{"compound": "rambergite (MnS)", "system": "at 0.5 GPa", "method": "PBEsol", "remark": "not the ground state", "volume [Å3/atom]": 21, "experimental value": "MnS (F-43m) at ambient pressure: volume = 21.95 Å³/atom (diffraction)"}
{"compound": "HfWSi", "space_group": "P-62m", "method": "PET-OMat-S (machine-learned potential)", "frequency of the lowest Γ-point optical mode (negative values denote imaginary frequencies) [cm-1]": 90.70}
{"compound": "MnNi2", "space_group": "C2/m", "system": "+2.25% uniaxial strain along [010], other dimensions held", "method": "PBEsol+DMFT", "computed band-gap energy [eV]": 0.0}
{"compound": "TaRhCo2", "space_group": "P4/mmm", "method": "LDA", "remark": "doubtful: it includes the strain energy of another functional's geometry", "formation energy per atom [eV atom⁻¹]": -0.4}
{"compound": "Hf2SnSe6", "space_group": "C2/m", "method": "rev-vdW-DF2", "volume [Å3/atom]": 26}
{"compound": "Mo3Ir", "space_group": "Pm-3n", "method": "r²SCAN", "lattice parameter a [Å]": 4.975, "density [g/cm3]": 12.95, "mean nearest-neighbour (NN) spacing [Å]": 2.561, "experimental value": "a = 4.968 Å (diffraction)"}
{"compound": "Hf5Pt4Au", "space_group": "P4/mmm", "system": "on the lattice of Ti5Pt4Au", "method": "r²SCAN", "B0 [GPa]": 321}
{"compound": "AuCN", "space_group": "R3m", "method": "rev-vdW-DF2", "remark": "doubtful: two programs disagree under rev-vdW-DF2", "volume [Å3/atom]": 19}
{"compound": "MnNi3S4", "space_group": "P-43m", "method": "PET-OMat-S (machine-learned potential)", "formation energy per atom [eV atom⁻¹]": -0.5}
{"compound": "HfNi2Ru4Zn", "space_group": "Amm2", "system": "-2.25% biaxial strain in the (001) plane, other dimensions held", "method": "r²SCAN+rVV10", "DOS within ~0.2 eV of EF [states/eV per atom]": 0.838, "strain energy [meV per atom]": 24.44, "average of the two in-plane principal stresses (tension taken as positive) [GPa]": -13.63}
{"compound": "InGaS3", "space_group": "P61", "system": "-4.5% uniaxial strain along [0001]", "method": "HSE06", "mean lateral strain ε_lat [%]": 1.407}
{"compound": "CuAsO4", "space_group": "C2/m", "method": "HSE06+D3(BJ)", "computed smallest direct gap [eV]": 2.458}
{"compound": "IrCo3Ni", "space_group": "Imm2", "system": "-1% biaxial strain in the (010) plane", "method": "SOGGA", "total magnetic moment per atom [Bohr magnetons per atom]": 0.0}
{"compound": "Li2ZnSi", "space_group": "F-43m", "method": "r²SCAN", "remark": "doubtful", "computed band-gap energy [eV]": 0.5}
{"compound": "LaIr2Zn2", "space_group": "I4/mmm", "method": "r²SCAN", "B0 [GPa]": 124}
{"compound": "TaCrW2C3", "space_group": "R3m", "system": "on the lattice of TaNbW2C3", "method": "PBEsol", "computed band-gap energy [eV]": 0.0}
{"compound": "ordered HfWS0.5Se3.5", "space_group": "P3m1", "method": "r²SCAN+rVV10", "DOS within ~0.4 eV of EF [states/eV per atom]": 0.316}
{"compound": "TiMoIrO9", "space_group": "P4mm", "method": "PBEsol", "volume [Å3/atom]": 14}
{"compound": "ordered Sn0.6Ge0.1Si0.3", "space_group": "R3m", "method": "MS0", "remark": "doubtful: the k-mesh, or the interpolation on it, may be too coarse", "DOS within ~0.2 eV of EF [states/eV per atom]": 0.084}
{"compound": "ordered Sr0.5Ca0.5NiAl3", "space_group": "Amm2", "system": "on the lattice of SrCaPt2Al6", "method": "r²SCAN+rVV10", "DOS within ~0.2 eV of EF [states/eV per atom]": 0.494}
{"compound": "Hf2MnAu9", "space_group": "P4/mmm", "method": "r²SCAN", "formation energy per atom [eV atom⁻¹]": -0.2}
{"compound": "HfTiO4", "space_group": "P-421m", "system": "-0.8% biaxial strain in the (001) plane", "method": "PBEsol", "lattice parameter a [Å]": 4.666, "c-axis length [Å]": 6.181, "density [g/cm3]": 7.166, "mean nearest-neighbour (NN) spacing [Å]": 1.967, "smallest first-neighbour distance of titanium [Å]": 1.944, "distance from titanium to the furthest atom in its first coordination sphere [Å]": 1.985, "experimental value": "unstrained HfTiO4 (Pbcn): density = 7.21 g/cm³"}
{"compound": "Ca2Cu2ZnO2S2", "space_group": "I4/mmm", "method": "mBJ", "computed smallest direct gap [eV]": 2.225}
{"compound": "MgNi2Ga", "space_group": "P42/mmc", "method": "HSE06", "DOS within ~0.4 eV of EF [states/eV per atom]": 0.386}
{"compound": "Li2MgSnTe4", "space_group": "I-4", "method": "MACE-MPA-0 (machine-learned potential)", "volume [Å3/atom]": 34}
{"compound": "Zr2Hf4TaMoGe4", "space_group": "I4mm", "method": "HSE06", "computed band-gap energy [eV]": 0.0}
{"compound": "Sr2AsCl", "space_group": "R-3m", "method": "HSE06", "lattice parameter a [Å]": 4.516, "c-axis length [Å]": 21.48, "density [g/cm3]": 3.751, "mean nearest-neighbour (NN) spacing [Å]": 3.109}
{"compound": "ZnPo", "space_group": "P63mc", "system": "+1% biaxial strain in the (0001) plane", "method": "HSE06", "computed smallest direct gap [eV]": 0.426, "strain energy [meV per atom]": 1.430, "average of the two in-plane principal stresses (tension taken as positive) [GPa]": 0.855}
{"compound": "In4Al2P3Sb2As", "space_group": "R3", "method": "evGW@r²SCAN", "computed smallest direct gap [eV]": 0.507}
{"compound": "Xe", "space_group": "Im-3m", "method": "LDA", "volume [Å3/atom]": 51}
{"compound": "CoCuO4", "space_group": "I41md", "method": "PBEsol", "frequency of the lowest Γ-point optical mode (negative values denote imaginary frequencies) [cm-1]": 48.44}
{"compound": "Pd4Cu3Sn2", "space_group": "C2/m", "method": "HSE06", "volume [Å3/atom]": 15}